DFT results

r²SCAN gives V2MoRe (space group F-43m) (with the lattice vectors of V2MoCr) a density of electronic states g(E) within roughly 0.2 eV on either side of the Fermi level of 0.433 states/eV per atom and a mean Fermi speed of 6.235 10⁵ m/s. PBEsol gives Sr2PdPtCd6 (space group Amm2) a ΔE_f of -0.37 eV/atom. rVV10 predicts that Sb6S3Se2Te4 (space group Cm) (under 1.5 GPa) (remark: without LO-TO splitting) has an ω_max(Γ) of 233 cm⁻¹. MACE-MPA-0 (machine-learned potential) predicts that Zr6Mn2FeRh3 (space group Cmmm) has an atomic volume of 16.9 Å³/atom. PBEsol predicts that Sc2TiS4 (space group Cmmm) has a K_0 of 84 GPa. r²SCAN predicts that ordered Sc0.625In0.375N (space group R-3m) (remark: doubtful) has an in-plane (⊥ c) lattice thermal conductivity at room temperature of 12.10 W/m·K. Experimentally, NiB (Cmcm) has a volume of 8.02 Å³/atom (diffraction). r²SCAN+rVV10 predicts that CrB-type nickel monoboride has an atomic volume of 7.9 Å³/atom. r²SCAN predicts that half-Heusler TiIrAs (space group F-43m) has an atomic volume of 17.2 Å³/atom. PBEsol predicts that SrIrAs (space group P6_3/mmc) has a ρ_0λ along c of 54.09 10⁻¹⁶ Ω m². PET-OMAD-S (machine-learned potential) gives ordered CdS0.5Te0.5 (space group I-42d) (remark: without LO-TO splitting) an ω_max(Γ) of 267 cm⁻¹. PET-OMAD-S (machine-learned potential) predicts that Ta2GaB (space group R3m) has a K_0 of 170 GPa. PBEsol gives In3Al4P4Sb3 (space group R3m) a ΔE_f of -0.18 eV/atom.